First-principles data

crystal  symmetry  system  functional  remark  result  experiment
TaV3Te8  R-3m  sheet, 1 layer  DFT (LDA)  -  work function φ 4.94 eV  -
cubic MgLaCuGa  F-43m, cubic  neutral gallium-on-magnesium antisite defect, relative to the pure elements, supercell of 32 atoms  DFT-HSE06  doubtful: it includes the strain energy of another functional's geometry  formation energy E_f 0.16 eV  -
AgSbS2  Pnma  -  DFT-r2SCAN  -  volume 23.9 A^3/atom  AgSbS2 (C2/c): volume 23.17 Å³/atom (diffraction)
Si6C  R3m  Al substituting for C (site 1 of 2), 1 in 8  HISS  -  density of electronic states g(E) within roughly 0.4 eV on either side of the Fermi level 0.102 states/eV per atom  -
Ba5CaMg4  P4/mmm  (101) surface, 12.7 Å film  AM05  doubtful: it includes the strain energy of another functional's geometry  E_surf 0.74 J/m²  -
MnSb2  Pa-3  (001) surface, 9.7 Å film  DFT-PBEsol  -  calculated band gap 0.00 eV  -
trigonal BaTiAs2O8  P-3, trigonal  nitrogen incorporated on the oxygen sublattice (4-fold site), 1/24 substitution  DFT-HSE06  doubtful  calculated max. energy gap near EF 1.917 eV  -
4Hb-TaS2  P63/mmc  Li substituting for Ta (site 2 of 2), 1 in 12  BEEF-vdW  -  density of electronic states g(E) within roughly 0.4 eV on either side of the Fermi level 0.475 states/eV per atom  -
rhombohedral CoPtNi3  R3m, rhombohedral  -  EAM (force field)  without LO-TO splitting  maximum zone-center phonon frequency (no LO-TO splitting) 302 cm-1  -
Ti2InN MAX phase  -  -  DFT-r2SCAN  -  density of electronic states g(E) within roughly 0.2 eV on either side of the Fermi level 0.535 states/eV per atom  -
monoclinic PbGeP2O8  C2/c, monoclinic  neutral lead-on-phosphorus antisite defect, relative to the pure elements, supercell of 48 atoms  DFT-HSE06  doubtful: it includes the strain energy of another functional's geometry  formation energy E_f 10.04 eV  -
tetragonal Hf2FeIn  P4/mmm, tetragonal  -  mBEEF  doubtful  average Fermi velocity 2.809 10⁵ m/s  -
L12 TaIr3  Pm-3m, cubic  -  DFT-PBEsol  -  density of electronic states g(E) within roughly 0.4 eV on either side of the Fermi level 0.409 states/eV per atom  -
tetragonal RbScO2  I-42d, tetragonal  (110) surface, slab thickness = 4.2 Å  DFT-PBEsol  -  E_surf 0.98 J/m²  -
BaCaBiBr  R-3m  (10-11) surface, 9.0 Å film  optB88-vdW  -  calculated lowest direct band-gap energy E_dir 1.554 eV  -
cubic IrRhZnGa  F-43m, cubic  (110) surface, slab thickness = 8.5 Å  v2-sregTM  doubtful  density of electronic states g(E) within roughly 0.2 eV on either side of the Fermi level 0.534 states/eV per atom  -
Mg7Zn2Al2  C2/m  -  DFT-PBEsol  without LO-TO splitting  maximum zone-center phonon frequency (no LO-TO splitting) 319 cm-1  -
tetragonal ordered Mg0.2Zn0.8Rh  P4/mmm, tetragonal  (110) surface, slab thickness = 6.4 Å  DFT-r2SCAN  -  work function φ 4.71 eV  -
hexagonal Y5Sb3  P6_3/mcm, hexagonal  -  r²SCAN+SOC  -  density of electronic states g(E) within roughly 0.4 eV on either side of the Fermi level 0.719 states/eV per atom  -
rhombohedral RhAgF6  R-3, rhombohedral  gold incorporated on the silver sublattice, 1/4 substitution  DFT-PBEsol  -  substitutional energy 1.33 eV  -
tetragonal LiAg3Br4  I-42m, tetragonal  -  DFT-HSE06  -  calculated max. energy gap near EF 3.091 eV; calculated HOMO-LUMO gap 3.091 eV  -
BeNi2Si  P4/mmm  neutral Be vacancy, 32-atom cell  DFT-HSE06  -  density of electronic states g(E) within roughly 0.4 eV on either side of the Fermi level 0.315 states/eV per atom  -
Mg2MoWSe8  P2  -  AM05  -  formation energy -0.43 eV per atom  -
rhombohedral BeHgS2  R3m, rhombohedral  (11-20) surface, slab thickness = 5.6 Å  DFT-HSE06  -  E_vac − E_VBM 6.51 eV  -